Computed values

PtCaH₄ (space group Immm) by PET-MAD-S 1.6 (machine-learned potential) => cell volume per atom 10.7 A^3/atom
TlCuTiSe3 (space group P21/m) by DFT (r2SCAN) => cell volume per atom 23.2 A^3/atom
Cu4Sn2Te5S (space group P1) by DFT (r2SCAN) => cell volume per atom 27.1 A^3/atom
Y5PtS4 (space group I4/mmm) by DFT (PBEsol) => cell volume per atom 21.1 A^3/atom
TiNi₄Si₃ (space group Cmm2) by DFT (r2SCAN) => cell volume per atom 11.7 A^3/atom
ordered In₀.₅Ga₀.₅P₀.₂₅Sb₀.₇₅ (space group R3̄m) by PET-OMAD-S (machine-learned potential) => cell volume per atom 23.4 A^3/atom
PtLa₂Se (space group R3̄m) by PET-OMAD-S (machine-learned potential) => cell volume per atom 27.5 A^3/atom
ZrSeH2 (space group R3m) by AM05 => cell volume per atom 11.9 A^3/atom
ZrCdF₆ (space group Fm3̄m) by r²SCAN+rVV10 => cell volume per atom 18.8 A^3/atom
MgBa₂F₆ (space group I4/mmm) by DFT (PBEsol) => cell volume per atom 14.7 A^3/atom
VWNbTaS₈ (space group Pmm2) by r²SCAN+D3(BJ) => cell volume per atom 18.7 A^3/atom
InCu₃ (space group P6₃/mmc) by DFT (PBEsol) => cell volume per atom 13.7 A^3/atom
Sb₂SSe₂ (space group C2/m) by rev-vdW-DF2 => cell volume per atom 26.1 A^3/atom
Al₃ZnMg₂Sb₃Te₃ (space group Cm) by PET-OMat-S+D3(BJ) (machine-learned potential) => cell volume per atom 30.2 A^3/atom
InMgBa₄ (space group P4/mmm) by SevenNet-l3i5 (machine-learned potential) => cell volume per atom 54.4 A^3/atom
In₂S₂Se (space group R3̄m) by HSE06+D3 => cell volume per atom 23.6 A^3/atom
CuHfSc (space group P4/nmm) by DFT (PBEsol) => cell volume per atom 18.6 A^3/atom
Fe₅B₂Ge (space group I4/mcm) by DFT (r2SCAN) => cell volume per atom 10.3 A^3/atom
AgMgP (space group F4̄3m) by DFT (PBEsol) => cell volume per atom 18.5 A^3/atom
BaY2O4 (space group Fd-3m) by DFT (PBEsol) => cell volume per atom 17.2 A^3/atom
SnCuPt₄ (space group C2/m) by DFT (r2SCAN) => cell volume per atom 15.6 A^3/atom
CuScSeS (space group Cm) by vdW-DF2 => cell volume per atom 21.5 A^3/atom
InCuSeS (space group P1) by DFT (PBEsol) => cell volume per atom 22.4 A^3/atom
Ti3AlP (space group Cmcm) by DFT (r2SCAN) => cell volume per atom 16.7 A^3/atom
MgSrCl₄ (space group Cmmm) by SevenNet-0 (machine-learned potential) => cell volume per atom 28.1 A^3/atom
Hf2TiSnTe6S2 (space group P2/m) by r²SCAN+D3(BJ) => cell volume per atom 29.0 A^3/atom
GaS (space group Cm) by r²SCAN+D3(BJ)-ATM => cell volume per atom 21.7 A^3/atom [measured: GaS (P63/mmc): volume = 21.57 Å³/atom (diffraction)]
ordered Ga₀.₄Al₀.₆As (space group Cm) by DFT (r2SCAN) => cell volume per atom 22.8 A^3/atom
Cd8Zn2SeS7Te2 (space group C2) by SevenNet-0 (machine-learned potential) => cell volume per atom 27.0 A^3/atom
Sn3GeTe4 (space group Amm2) by vdW-DF => cell volume per atom 37.4 A^3/atom
V₂ScLuO₈ (space group I4̄) by PET-OMat-S (machine-learned potential) => cell volume per atom 11.2 A^3/atom
AlGaMgS₃Se (space group P1) by PET-OMat-S (machine-learned potential) => cell volume per atom 23.6 A^3/atom